Calculated properties

r2SCANh gives monoclinic Al$_2$Zr$_5$O$_{13}$ (P2/m) (remark: without LO-TO splitting) a highest optical phonon frequency at Γ of 1106 cm⁻¹. Boltzmann equation in r2SCAN, with Si's mass set to 72.6 predicts that tetragonal beryllium silicate (I$\bar{4}$2d) (temperature: 300, mass of: Si, mass: 72.6) has a wave-like tunneling fraction of the lattice thermal conductivity at 300 K from the Boltzmann transport equation in r2SCAN with the mass of one element altered of 0.62 %, a relative weight of four-phonon processes in the scattering of heat-conducting phonons at 300 K after changing the mass of one atomic species (r2SCAN Boltzmann transport) of 1.5 %, a Λ$_{50}$ at 300 K (phonon BTE, r2SCAN, mass of one element changed) of 151.0 nm, a κ$_L$ along a at 300 K (BTE, r2SCAN, one element's mass modified) of 65.43 W/m-K, a κ$_L$ along b at 300 K (r2SCAN, phonon BTE, modified mass for one element) of 65.43 W/m-K and a lattice thermal conductivity along the c axis at 300 K (BTE, r2SCAN, one element's mass modified) of 67.75 W/m-K. As measured, Bi2Ti2O7 (Fd-3m) has a static permittivity of 104. r2SCANh predicts that monoclinic bismuth pyrotitanate (P2$_1$) has a total (electronic + ionic) dielectric constant of 66.0. r2SCAN+DMFT at 600 K with no U on the anions, paramagnetic, from the conductivity under 0.5 eV predicts that Sc8Hf3TaN12 (C2/m) (double counting: following, bands: r2scan, kelvin: 600, wavelength: 633) has a ħω_p (DMFT, σ(ω) integrated from 0 to 0.5 eV) of 5.88 eV. As measured, YPtSb (F-43m) has a volume of 23.05 Å³/atom (diffraction). r2SCAN gives half-Heusler yttrium platinum antimonide a volume per atom of 23.8 A^3/atom. r2SCAN+rVV10 predicts that orthorhombic Sr$_5$Al$_2$Sb$_6$ (Pbam) has an enthalpy of formation of -0.99 eV atom⁻¹. r2SCAN gives hexagonal ReIr (10$\bar{1}$1) (P$\bar{6}$m2) a surface energy σ of 3.45 J/m^2. HSE06 predicts that cubic zinc oxide (F$\bar{4}$3m) has a N$_v$*K* (electrons, HSE06) of 1, a minimum eigenvalue of the electron effective mass tensor at the HSE06 level of 0.25 mₑ, a m$_e$* (HSE06, heaviest direction) of 0.25 mₑ, an assured HSE06 conduction-band complexity factor of 1 and an assured electron DOS mass m$_{de}$ calculated with the HSE06 hybrid functional of 0.25 mₑ. HSE06 gives rhombohedral Pb$_3$Sb$_4$O$_9$ (R3) an enthalpy of formation of -1.13 eV atom⁻¹. r2SCAN gives the (101) surface of Be2Si2As3P (C2) a surface energy σ of 1.10 J/m^2. r2SCAN+rVV10 predicts that tetragonal ZnGa$_2$SnAs$_4$ (211) (I$\bar{4}$2m) has a surface energy σ of 0.90 J/m^2. r2SCAN+rVV10 predicts that Cs3VTe3Se (Pnma) has a volume per atom of 41.9 A^3/atom. r2SCAN gives W2Re4Ir (Cmcm) a shear modulus G of 127 GPa and a tensile modulus of 340 GPa. r2SCAN predicts that Sr5Bi3O12 (P-1) has a theoretical density of 6.75 g/cm^3, an energy relative to the most stable decomposition products of 8 meV atom⁻¹, a cohesive energy per atom of 4.64 eV atom⁻¹ and a DOS(E$_F$) of 0.14 per eV per atom. r2SCAN predicts that tetragonal MgGe$_3$P$_2$ (I$\bar{4}$m2) has a bulk modulus B$_0$ of 70 GPa. r2SCAN gives hexagonal Mg$_2$W$_3$O$_8$ (P6$_3$mc) a shear modulus G of 86 GPa and a tensile modulus of 223 GPa.